formula  space group  expt.  theory  remark  volume per atom [Å³/atom]
monoclinic Mn2V2O7 (manganese pyrovanadate)  C2/m  volume = 12.85 Å³/atom (diffraction)  PBEsol  -  12.0
TiS2  P-3m1  volume = 18.96 Å³/atom (diffraction)  rev-vdW-DF2  -  18.6
rock-salt SnSe  Fm-3m  volume = 27.27 Å³/atom (diffraction)  LDA  -  25.5
tetragonal PbCdSe2  P4/mmm  -  PBE  -  27.0
rhombohedral ordered In0.6Al0.4As0.8Sb0.2  R3m  -  PBE  -  28.4
alpha-CrSr2O4  I4/mmm  CrSr2O4 (Pna21): volume = 14.80 Å³/atom (diffraction)  PBE  -  13.2
monoclinic Pb3SnSi4C5Ge3  Pm  -  PBEsol  -  17.8
zincblende gallium antimonide  F-43m  -  PBEsol  -  28.6
trigonal ZnPbSSe  P3m1  -  LDA  doubtful: the cell's symmetry or starting geometry may have kept it from a lower structure  21.5
trigonal Zn3Cd2MgS3Se3  P31m  -  PBE  -  24.2
Sr3BaHF7  Amm2  -  SevenNet-0 (machine-learned potential)  -  17.7
hexagonal PtSrSb  P-6m2  -  PET-MAD-S 1.6 (machine-learned potential)  -  26.9
monoclinic ordered Sn0.5Ge0.5HfO4  P2  -  SevenNet-l3i5 (machine-learned potential)  -  11.6
hexagonal TiGe  P63/mmc  -  LDA  -  20.2
monoclinic ordered Al0.5In0.5B3N4  Cm  -  PET-OMat-S (machine-learned potential)  -  8.3
orthorhombic ordered Hf0.125Zr0.125Ti0.75Si  Cmmm  -  PET-OMat-S (machine-learned potential)  -  15.5